Calculated properties

compound & symmetry & case & lab value & theory & result \\
\hline
Mg2HgZnS4 & P4mm & - & - & PBEsol & E$_f$ -0.8 eV per atom \\
Ti$_2$MnFe & P4/mmm, tetragonal & +2.25% biaxial strain parallel to (001) & - & PBE+D2 & N(E) within ~0.2 eV of E$_F$ 0.630 states/eV per atom; average Fermi velocity 3.806 10⁵ m/s; degree of spin polarisation around E$_F$ -52.35 %; maximum spin magnetic moment on a single atom 0.818 Bohr magnetons \\
cubic ZrO$_2$ & - & - & Poisson's ratio 0.31 (cubic, 298 K); ZrO2 (phase not stated): longitudinal speed of sound 7020 m/s (ceramic, sample density 5.70 g/cm3), transverse speed of sound 3660 m/s (ceramic, sample density 5.70 g/cm3) & LDA & isotropic Poisson ratio (VRH) 0.311; longitudinal sound velocity v$_l$ (polycrystalline) 8.148 km/s; v$_t$ (polycrystal) 4.269 km/s; elastic-constant Debye temperature T$_D$ 646.6 K \\
wurtzite GaN & P63mc & - & formation enthalpy -160 kJ/mol (298 K, thermochemical tables) & PBE & E$_f$ -0.5 eV per atom \\
LaAlO$_3$ & Cmcm, orthorhombic & - & LaAlO3 (R-3c): band gap 5.6 eV (single crystal, optical measurement) & LDA & calculated E$_g$^dir 4.396 eV \\
KNbO$_2$S & P4mm, tetragonal & - & - & PBE & average volume per atom 19 Å³ per atom \\
InBi$_2$Ga$_3$N$_6$ & P31m, trigonal & - & - & PET-OMat-S (machine-learned potential) & average volume per atom 15 Å³ per atom \\
TaAs & P$\bar{6}$2m, hexagonal & - & - & PET-MAD-S 1.6 (machine-learned potential) & shear modulus (VRH average) 31.85 GPa; Hill Young's modulus E$_H$ 88.05 GPa; elastic constant C$_{11}$ 142.2 GPa; elastic constant C$_{12}$ 121.2 GPa; elastic constant C$_{13}$ 101.0 GPa; elastic constant C$_{33}$ 196.0 GPa \\